Relaxed structures from a DFT study of GaSb (F-43m) with Mg on 6.25% of the Ga sites (1.1×10²¹ cm⁻³); periodic array of neutral dopants, at the undoped r2SCAN+rVV10 lattice

They can include metastable forms, forms that only their symmetry keeps from distorting, and reference structures, such as a clean host or a free molecule. Many lattices were held, and may come from another functional.

A doped cell (Ga15MgSb16), relaxed in r2SCAN on the undoped crystal's lattice:
{"group": "I-43m", "cell": {"a": 12.209}, "sites": [["Ga", "6b", 0, 0, 0.5], ["Ga", "24g", 0.0022, 0.2513, 0.2513], ["Mg", "2a", 0, 0, 0], ["Sb", "8c", 0.1289, 0.1289, 0.1289], ["Sb", "24g", 0.1237, 0.1237, 0.6259]]}
